DFT results

HSE06@PBE run on Cs2HfCl6 (Fm-3m) finished: calculated lowest direct band-gap energy E_dir = 5.824 eV [measured: optical gap = 5.6 eV (powder, photoluminescence excitation maximum of the intrinsic 375 nm emission)]
HSE06 run on CuAlTi2O6 (R3), -1.5% equibiaxial strain in (0001) finished: calculated lowest direct band-gap energy E_dir = 2.229 eV
GW (G0W0@PBE) run on KNaMgF4 (I4mm), -3.6% biaxial strain in the (001) plane finished: calculated lowest direct band-gap energy E_dir = 10.57 eV
HSE06@PBE run on W2MoO9 (Cmmm), +1.5% strain applied along the [010] axis finished: calculated lowest direct band-gap energy E_dir = 2.518 eV
HSEsol run on Ga2AlN3 (P3m1), +3% (0001) biaxial strain, out-of-plane dimension fixed finished: calculated lowest direct band-gap energy E_dir = 3.141 eV [measured: Ga2AlN3 (alloy, P63mc): band gap = 4.09 eV (film, photoluminescence peak)]
SCAN run on CrRuO3 (R3c) (remark: not the ground state) finished: calculated lowest direct band-gap energy E_dir = 0.705 eV
HSE06 run on MgZnSi2N4 (Pc), -1.2% uniaxial strain along [010] finished: calculated lowest direct band-gap energy E_dir = 5.541 eV
LDA run on zinc-blende InP (F-43m) finished: calculated lowest direct band-gap energy E_dir = 0.563 eV [measured: band gap = 1.3 eV (300 K)]
PBEsol+D3(BJ) run on Sn4S3Se5 (Cm), +1% equibiaxial strain in (100) finished: calculated lowest direct band-gap energy E_dir = 0.560 eV
HSE06@PBE run on In2Ga3AlAs6 (Cm) finished: calculated lowest direct band-gap energy E_dir = 0.911 eV
TPSS run on InGaAl2Sb4 (Pm) finished: calculated lowest direct band-gap energy E_dir = 0.214 eV
HSE06@PBE run on Cd2Zn2Se3Te (Pmm2) finished: calculated lowest direct band-gap energy E_dir = 1.140 eV
revPBE run on CsRbF2 (P4/mmm) finished: calculated lowest direct band-gap energy E_dir = 5.705 eV
HSE06@PBE run on Zn8S7Se (P3m1) finished: calculated lowest direct band-gap energy E_dir = 2.958 eV
LDA run on SrCa2F6 (I4/mmm), +2% biaxial strain in the (001) plane finished: calculated lowest direct band-gap energy E_dir = 7.026 eV
r2SCAN+rVV10 run on TiZr3O8 (I4/mmm), at 6 GPa finished: calculated lowest direct band-gap energy E_dir = 2.220 eV
WC run on wurtzite aluminum monophosphide, +3.38% shear deformation between [11-20] and [0001] finished: calculated lowest direct band-gap energy E_dir = 2.275 eV [measured: unstrained AlP (zincblende, F-43m): smallest direct gap = 3.62 eV (300 K, excitonic gap, photoluminescence)]
r2SCANh run on lead metastannate (Pm-3m), lattice parameters set to PbTiO3 values finished: calculated lowest direct band-gap energy E_dir = 4.153 eV [measured: unstrained PbSnO3 (Fd-3m): band gap = 2.8 eV (powder, UV-vis diffuse reflectance)]
PBE run on YLuAl2O6 (P-3m1), at 5 GPa finished: calculated lowest direct band-gap energy E_dir = 4.121 eV
GW (G0W0@PBE) run on Mg2Cl3Br (P3m1) finished: calculated lowest direct band-gap energy E_dir = 7.190 eV
r2SCAN0 run on ScLa2InO6 (R3) finished: calculated lowest direct band-gap energy E_dir = 6.854 eV
r²SCAN run on Mg4ZnO5 (R-3m) finished: calculated lowest direct band-gap energy E_dir = 3.966 eV
GW (G0W0@LDA) run on MgS2 (R-3m), initial space group C2/m finished: calculated lowest direct band-gap energy E_dir = 2.307 eV
optB88-vdW run on BaB2ZrO6 (R-3), +1% equibiaxial strain in (0001) finished: calculated lowest direct band-gap energy E_dir = 4.236 eV
mBJ run on Ti5SiN8 (F-43m) finished: calculated lowest direct band-gap energy E_dir = 1.142 eV
HSE06@PBE run on Zr2SSe3 (C2), lattice parameters set to Sn2SSe3 values finished: calculated lowest direct band-gap energy E_dir = 2.619 eV
r²SCAN run on Ga2In2AsSb3 (Pm), -3% biaxial strain in the (100) plane, other dimensions held (remark: doubtful: the gap is so narrow that the bands may be crossed or inverted) finished: calculated lowest direct band-gap energy E_dir = 0.118 eV
HSE06@PBE run on Hf2GeSiO8 (I-4m2) finished: calculated lowest direct band-gap energy E_dir = 6.813 eV
HSE06 run on vacancy-ordered double perovskite Cs2TeCl6 (Fm-3m), -0.8% uniaxial strain along [110] finished: calculated lowest direct band-gap energy E_dir = 3.730 eV
GW (G0W0@PBE) run on ZrSnS3Se (P3m1), +1.5% equibiaxial strain in (0001) finished: calculated lowest direct band-gap energy E_dir = 1.945 eV
HSE06@PBE run on HfSiC2 (R3m), +2% (0001) biaxial strain, out-of-plane dimension fixed finished: calculated lowest direct band-gap energy E_dir = 2.200 eV
LAK run on ilmenite-type manganese metagermanate finished: calculated lowest direct band-gap energy E_dir = 2.420 eV